Computed values

formula & symmetry & system & method & remark & bulk modulus [GPa] & experimental value \\
\hline
BiCeO$_2$Te & P2$_1$/m, no. 11 & - & MACE-MPA-0 (machine-learned potential) & - & 31 & - \\
Cu$_7$Sb & Fm$\bar{3}$m, no. 225 & - & r²SCAN & - & 137 & - \\
RhCu2 & Cmcm & on the lattice of NiCu2 & GGA-PBEsol & - & 338 & - \\
AlIn$_2$N$_2$P & P3m1, no. 156 & - & PET-OMAD-S (machine-learned potential) & - & 109 & - \\
A15 Cr3Ru & Pm-3n & - & r²SCAN & - & 286 & - \\
AlAu$_5$ & P4/mmm, no. 123 & - & HSE06 & doubtful: it relaxed to a cell whose proportions differ from the given one's by over 8% & 142 & - \\
ReRb$_2$CsO$_4$ & I$\bar{4}$2m, no. 121 & - & MACE-MPA-0 (machine-learned potential) & - & 32 & - \\
HfNi4S4 & I-42m & - & GGA-PBEsol & - & 118 & - \\
lead monotelluride & Fm$\bar{3}$m, no. 225 & constrained to the InTe lattice & MACE-MPA-0 (machine-learned potential) & - & 71 & unstrained PbTe (NaCl type, Fm-3m): bulk modulus 41.1 GPa (single crystal, 298 K, ultrasonic) \\
H5AsCl2 & Imm2 & - & rev-vdW-DF2 & - & 11 & - \\
PtPdTi$_{10}$ & C2/m, no. 12 & - & EAM (force field) & - & 129 & - \\
MgO & Fm-3m & - & LDA+U & - & 176 & bulk modulus 160 GPa (NaCl-type cubic, powder, 300 K, synchrotron XRD in diamond-anvil cell) \\
Al$_4$N$_3$P & R3m, no. 160 & - & GGA-PBEsol & - & 146 & - \\
ScSeCl & Pmmn, no. 59 & - & PET-OMAD-S+D3(BJ) (machine-learned potential) & - & 38 & - \\
Cd4SeTe3 & P3m1 & - & Stillinger-Weber (force field) & - & 45 & - \\
Sr$_2$AsCl & R$\bar{3}$m, no. 166 & - & HISS & - & 30 & - \\
BaAgCuPb2 & P4/nmm & - & PET-MAD-S 1.6 (machine-learned potential) & - & 49 & - \\
Al$_3$GaP$_3$Sb & R3m, no. 160 & - & HSE06 & - & 79 & - \\
BeRb$_4$AsP & P1, no. 1 & - & PET-MAD-S 1.6 (machine-learned potential) & - & 17 & - \\
Ga$_2$Cu$_2$S$_3$Te & C2, no. 5 & - & GGA-PBEsol & - & 77 & - \\
ZnLiNaS$_2$ & P3m1, no. 156 & - & HSE06 & - & 42 & - \\
InLu$_3$Mg$_2$ & Cmmm, no. 65 & - & MACE-MPA-0 (machine-learned potential) & - & 51 & - \\
Cd$_5$SSe$_4$ & I4/m, no. 87 & - & PET-OMat-S (machine-learned potential) & - & 61 & - \\
Mn6BGe2 & P-62m & - & SevenNet-l3i5 (machine-learned potential) & doubtful: it relaxed to a cell whose proportions differ from the given one's by over 8% & 149 & - \\